DFT results

At the HSEsol level, Cd₂CuZnO₄ (cadmium copper zinc oxide) [No. 111] shows a V/N of 13 Å³ per atom. At the optB88-vdW level, Ca₃SnSe₄ (calcium tin selenide) [No. 65] shows a V/N of 27 Å³ per atom. According to r²SCAN, Sc₃In₃GaN₇ (scandium indium gallium nitride) [No. 160] (-0.5% (0001) biaxial strain) has a V/N of 12 Å³ per atom. According to r²SCAN, Cs1 Li1 O4 Se1 [No. 216] has a V/N of 19 Å³ per atom. At the r²SCAN level, FeSi-type CoSi shows a V/N of 11 Å³ per atom. According to PBEsol, Hf₂TaN₂ (hafnium tantalum nitride) [No. 160] has a V/N of 13 Å³ per atom. At the PBEsol level, intermetallic SrAlZn₂Ga [No. 44] shows a V/N of 20 Å³ per atom. According to r²SCAN, Rb₃KTe₂ (rubidium potassium telluride) [No. 115] has a V/N of 51 Å³ per atom. According to SevenNet-0 (machine-learned potential), CdCu2SnTe3Se [Cm] has a V/N of 30 Å³ per atom. At the r²SCAN level, Ca2 Se1 Te1 [No. 123] shows a V/N of 30 Å³ per atom. At the PBEsol level, CsPb₂F₅ (cesium lead fluoride) [No. 139] (uniaxial strain ε = -1.6% along [100]) shows a V/N of 19 Å³ per atom. At the PBEsol level, pyrite-type SiN₂ (uniaxial strain ε = +1% along [110]) shows a V/N of 7 Å³ per atom. At the optB88-vdW level, intermetallic YScCuAg [No. 216] shows a V/N of 21 Å³ per atom. When CdO (Fm-3m) is measured, the volume is 12.94 Å³/atom (diffraction). According to PBEsol, CdO (cadmium oxide) [No. 36] has a V/N of 16 Å³ per atom. As measured, Zr2Se (Pnnm) has a volume of 19.98 Å³/atom (diffraction). According to HSE06, Zr₂Se (zirconium selenide) [No. 194] has a V/N of 22 Å³ per atom. According to rVV10, Se3 Sn2 Te1 [No. 187] has a V/N of 28 Å³ per atom.